Within LDA, Si3C (P-3m1) is found to have a formation energy of 0.89 eV/atom.
Within PBEsol+D3(BJ), cubic CuAl2O4 (copper aluminate) (#227) is found to have a net magnetic moment of 0.14 μB/atom.
Within GGA-PBEsol, hexagonal LiNaSe2 (#194) is found to have a volume of 21.6 Å³/atom.
Within r²SCAN, orthorhombic Hf3N4Ti (#65) (under biaxial strain of +2% in the (100) plane) is found to have a longest distance from Hf to its first shell of neighbours of 2.274 Å and a strain normal to the (100) plane of -1.253 %.
Within GGA-PBE, an isolated sheet of Hf2S8SnTi is found to have a theoretical smallest direct gap of 0.628 eV.
Within GGA-PBE, tetragonal InN4Sc2Y (#139) (-2.4% [110] uniaxial strain, lateral dimensions fixed) is found to have a mean electron effective mass of 0.32 m_e.
Within LDA, a sheet of GeSe (remark: without LO-TO splitting) is found to have a highest zone-center phonon frequency of 238 cm-1.
Experimentally, CaSi2 (P-3m1) has a = 3.85, c = 5.2 Å (diffraction). Experimentally, CaSi2 (R-3m) has a density of 2.5 g/cm³ (298 K). EuGe2-type calcium disilicide was studied in GGA-PBE, where its density equals 2.471 g/cm³, its mean distance to the nearest neighbour equals 2.613 Å, its lattice constant a equals 3.891 Å, its lattice constant c equals 4.933 Å and its mean distance from the Ca site to its 6 nearest neighbours equals 3.035 Å.
monoclinic Ge2Ni3Zn3 (#6) was studied in GGA-PBEsol, where its density of states within about 0.2 eV of the Fermi level equals 0.386 states/eV per atom.
tetragonal NiRu5Ta2Ti2 (#99) was studied in GGA-PBEsol, where its volume equals 14.3 Å³/atom.
Within PET-OMat-S (machine-learned potential), tetragonal Al2NiRu (#123) (under biaxial strain of -2% in the (001) plane) is found to have an energy relative to the unstrained cell of 9.652 meV/atom and a mean in-plane stress, positive in tension of -6.045 GPa.
Within PET-OMAD-S (machine-learned potential), monoclinic Bi4Se3Te3 (#5) is found to have a volume of 30.5 Å³/atom.
monoclinic Co3RuSi8 (#12) was studied in PET-OMat-S (machine-learned potential), where its formation energy equals -0.39 eV/atom.
Within PBE+D3(BJ), Mn4SeTe3 (P4mm) (remark: not the ground state) is found to have a net magnetic moment of 0.75 μB/atom.
cubic CsSnBr3 (Pm-3m) (-1.2% biaxial strain in the (111) plane) was studied in PET-MAD-S 1.6 (machine-learned potential), where its volume equals 39.2 Å³/atom.
monoclinic Ge4Ni2PdRu (#6) was studied in r²SCAN, where its shortest distance from Ge to its first shell of neighbours equals 2.367 Å and its longest distance from Ge to its first shell of neighbours equals 2.869 Å.
Within LDA, fcc tantalum is found to have a density of states within about 0.2 eV of the Fermi level of 1.206 states/eV per atom and a mean Fermi velocity of 5.833 10⁵ m/s.
Within GGA-PBEsol, monoclinic IrSi2Ti (#11) (+2.25% [001] uniaxial strain, lateral dimensions fixed) is found to have a density of states within about 0.2 eV of the Fermi level of 0.588 states/eV per atom, an energy relative to the unstrained cell of 5.155 meV/atom and a uniaxial stress, positive in tension of 5.072 GPa.
Within GGA-PBE, L12 InMg3 (remark: doubtful) is found to have a mean Fermi velocity of 10.49 10⁵ m/s.
Within PBE+U, hexagonal Al7Ga3Gd2 (#182) is found to have a volume of 19.0 Å³/atom.
KBaZrNbO6 (F-43m) (+1.6% biaxial strain in the (001) plane, other dimensions held) was studied in HSE06@PBE, where its theoretical smallest direct gap equals 4.118 eV.
Within PET-OMat-S (machine-learned potential), tetragonal CdMgO2 (#123) is found to have a shear modulus (Hill average) of 63.24 GPa, a Young's modulus (Hill average) of 164.0 GPa, an elastic constant C11 of 226.2 GPa, an elastic constant C12 of 76.88 GPa, an elastic constant C13 of 98.62 GPa and an elastic constant C33 of 206.9 GPa.
Within GFN1-xTB (tight binding), monoclinic AlGa5N6 (#8) (under biaxial strain of +3% in the (001) plane) is found to have an energy relative to the unstrained cell of 11.92 meV/atom and a mean in-plane stress, positive in tension of 4.781 GPa.
Within GLLB-SC, trigonal CdPbSeTe (#156) is found to have a mean electron effective mass of 0.37 m_e.
Within SevenNet-0 (machine-learned potential), tetragonal Ge3Ru2 (under biaxial strain of +1.5% in the (001) plane, other dimensions fixed) is found to have an energy relative to the unstrained cell of 7.088 meV/atom and a mean in-plane stress, positive in tension of 4.632 GPa.
orthorhombic Al4PSb3 (#25) (under biaxial strain of +2% in the (001) plane) was studied in GW (G0W0 from PBE), where its theoretical band gap equals 1.23 eV.
Within MACE-MPA-0 (machine-learned potential), monoclinic Ge7Sn (#8) is found to have a formation energy of 0.02 eV/atom.
trigonal HfN3VZr (#156) (under +2.25% shear between [11-20] and [0001]) was studied in GGA-PBEsol (remark: doubtful), where its density of states within about 0.2 eV of the Fermi level equals 0.501 states/eV per atom.
tetragonal BiHf2LiO6 (#121) (pressure: 16 GPa) was studied in GGA-PBE (remark: doubtful), where its hole mass (harmonic mean over directions) equals 1.098 m_e.
Within PBE+D3(BJ), HfTiTe4 (P-3m1) (-1.5% uniaxial strain along [11-20], other dimensions held) is found to have a density of states within about 0.2 eV of the Fermi level of 0.399 states/eV per atom, an energy relative to the unstrained cell of 1.683 meV/atom and a uniaxial stress, positive in tension of -1.351 GPa.
trigonal Al2As3Ga4P3 (#156) was studied in GGA-PBE (remark: without LO-TO splitting), where its highest zone-center phonon frequency equals 427 cm-1.
Within PET-OMat-S+D3(BJ) (machine-learned potential), rhombohedral Al2NP (#160) (-2.25% uniaxial strain parallel to [0001]) is found to have a volume of 14.7 Å³/atom.